Computed values

* GaNaSe2 (space group Fdd2, orthorhombic): r2SCAN+rVV10 atomic volume 24.9 Å³/atom
* NiRaC2 (space group P4122, tetragonal): r2SCAN+rVV10 atomic volume 22.6 Å³/atom
* Sn2ZnCdO6 (space group R3, rhombohedral): r2SCAN meta-GGA atomic volume 12.2 Å³/atom
* CuIrBa2 (space group R3m, rhombohedral): optB86b-vdW atomic volume 33.8 Å³/atom
* B2SO6 (space group P21/c): r2SCAN+rVV10 atomic volume 11.6 Å³/atom
* Zn2Ta3N2 (space group P63/mmc, hexagonal): r2SCAN meta-GGA atomic volume 13.1 Å³/atom
* LaO(O2) (space group Cmcm): r2SCAN meta-GGA atomic volume 13.5 Å³/atom
* Os2Rb2O9 (space group P-1, triclinic): r2SCAN meta-GGA atomic volume 17.1 Å³/atom
* Ga2Ti2O7 (space group P21/c): HSE06 hybrid DFT atomic volume 12.7 Å³/atom
* CuCaGe2O6 (space group C2/c, monoclinic): r2SCAN+U+rVV10 atomic volume 11.8 Å³/atom; vs measured: CuCaGe2O6 (P21/c): volume = 11.77 Å³/atom (328 K, diffraction)
* BiI3 (space group Cmcm, orthorhombic): r2SCAN+rVV10 atomic volume 39.9 Å³/atom; vs measured: BiI3 (R-3): volume = 42.23 Å³/atom (diffraction)
* Bi2Rh (space group P31m, trigonal): r2SCAN+rVV10 atomic volume 25.2 Å³/atom; vs measured: Bi2Rh (P21/c): volume = 24.14 Å³/atom (diffraction)
* AgTiTa6S14 (space group P63/m): r2SCAN meta-GGA atomic volume 20.5 Å³/atom
* Zn3CdAs2Cl2 (space group Pmc21, orthorhombic): r2SCAN+rVV10 atomic volume 23.5 Å³/atom
* Th3YCa2Sb6 (space group C2/c, monoclinic): r2SCAN meta-GGA atomic volume 32.2 Å³/atom
* CaMn2P4O14 (space group P1, triclinic): r2SCAN+U atomic volume 12.1 Å³/atom